Calculated properties

At the HSEsol level, zinc-blende GaP (space group F-43m) (remark: without LO-TO splitting) shows a maximum zone-center phonon frequency (no LO-TO splitting) of 371 cm⁻¹. Experimentally, it has a highest zone-centre phonon of 367.3 cm⁻¹ (zinc blende, 300 K, Raman scattering). At the r2SCAN+rVV10 level, In3Se2S2 (space group C2/m) shows a ρ of 5.33 g/cm³, an energy relative to competing phases of 66 meV atom⁻¹ and a cohesive energy (E<sub>coh</sub>) of 3.43 eV/atom. At the r²SCAN level, the (021) face of Ru<sub>2</sub>MgP (space group Cmcm, No. 63) shows a work function of 4.61 eV. At the Boltzmann equation in r2SCAN level, Ga3AlN4 (space group Pmn21) (temperature: 300) shows an average lattice thermal conductivity at 300 K (r2SCAN) of 131.5 W/m-K, a lattice thermal conductivity along the least conductive direction at 300 K (BTE, r2SCAN) of 129.15 W/m-K, a lattice thermal conductivity anisotropy ratio κ<sub>max</sub>/κ<sub>min</sub> at 300 K (BTE, r2SCAN) of 1.05, a mean relative phonon linewidth at 300 K (BTE, r2SCAN) of 0.34 % and a coherence fraction κ<sub>C</sub>/(κ<sub>P</sub> + κ<sub>C</sub>) at 300 K from r2SCAN BTE calculations of 0.15 %. According to r2SCAN+rVV10, the (10-1) face of Bi<sub>3</sub>NdS<sub>6</sub> (space group P2<sub>1</sub>/m, No. 11) has a surface energy γ of 0.43 J m⁻². At the r²SCAN level, Ti<sub>3</sub>Zr<sub>3</sub>N (space group Fd-3m, No. 227) shows a ρ of 5.83 g/cm³, an energy relative to competing phases of 106 meV atom⁻¹, a cohesive energy (E<sub>coh</sub>) of 5.66 eV/atom and a DOS(E<sub>F</sub>) of 0.77 per eV per atom. At the HSE06 level, TaLi<sub>6</sub>KO<sub>6</sub> (space group R-3m, No. 166) shows a computed direct band gap of 6.37 eV, a computed band gap in the presence of spin-orbit coupling of 6.14 eV, a ρ of 4.27 g/cm³ and an energy relative to competing phases of -26 meV atom⁻¹. At the r²SCAN level, the (140) face of Pt<sub>8</sub>Ho<sub>2</sub>B (space group Amm2, No. 38) shows a work function of 4.63 eV. At the r²SCAN level, GaAu (space group Pnma, No. 62) shows a modulus of rigidity (G) of 28 GPa and a Young's modulus E of 77 GPa. According to r²SCAN, Ga<sub>4</sub>Cu<sub>4</sub>Ti<sub>3</sub> (space group Immm, No. 71) has an E<sub>f</sub> of -0.33 eV/atom. At the HSEsol level, Sn<sub>3</sub>Bi<sub>2</sub>Te<sub>6</sub> (space group R-3m, No. 166) shows a net magnetic moment μ of 0.00 Bohr magnetons per atom. According to HSE06, of the electrons alone, at long wavelengths, MgZnO2 (space group R-3m) has an index of refraction (n) of 1.892 and a double refraction of 0.015.